Simulation summary

## Li<sub>3</sub>UO<sub>4</sub> in I4/mmm, +3% uniaxial strain along [100]
HSE06 hybrid DFT results
net magnetic moment: 0.12 μB/atom

## SrRuTeO<sub>6</sub> in P312
vdW-DF2 results
net magnetic moment: 0.22 μB/atom

## Cu2NiSiO4 in P2/m, +0.8% uniaxial strain along [001]
DFT (PBEsol) results
net magnetic moment: 0.25 μB/atom

## FeNi<sub>2</sub>HgN in P4/mmm, on the lattice of FeNi2ZnN
DFT (PBEsol) results
net magnetic moment: 0.34 μB/atom

## FePt<sub>2</sub>Ni in P4/mmm, +0.5% biaxial strain in the (001) plane
HSE06 hybrid DFT results
net magnetic moment: 1.42 μB/atom

## MnHfBr6 in R-3
HISS results
net magnetic moment: 0.00 μB/atom

## MnGa<sub>2</sub>Sn<sub>6</sub> in P-62m
r2SCAN meta-GGA results
remark: not the ground state
net magnetic moment: 0.36 μB/atom

## Sr<sub>2</sub>CuAgF<sub>8</sub> in Fmmm
SOGGA results
net magnetic moment: 0.00 μB/atom

## YRhNi<sub>2</sub> in C2/m
GAM results
net magnetic moment: 0.27 μB/atom

## CoNi3 in R-3m, +1.6% biaxial strain in the (0001) plane
DFT-LDA results
net magnetic moment: 0.86 μB/atom
observed: unstrained CoNi3 (alloy, Fm-3m): saturation moment per atom 0.9625 μB (magnetic induction)

## Gd<sub>3</sub>GaO in Pm-3m, -2.4% uniaxial strain along [001]
r2SCAN meta-GGA results
remark: not the ground state
net magnetic moment: 4.43 μB/atom

## Hf3Co4Zn in R-3m
rev-vdW-DF2 results
net magnetic moment: 0.25 μB/atom

## zircon-type GdAsO<sub>4</sub>, +3.38% shear strain between [110] and [001]
SOGGA11 results
net magnetic moment: 1.17 μB/atom

## LiFeF6 in P312, on the lattice of LiRuF6
PBEsol+U results
net magnetic moment: 0.38 μB/atom

## Cs<sub>2</sub>KMoBrF<sub>5</sub> in I4mm
GAM results
net magnetic moment: 0.30 μB/atom

## La<sub>2</sub>Co<sub>2</sub>PbSi in P4mm
r2SCAN meta-GGA results
net magnetic moment: 0.51 μB/atom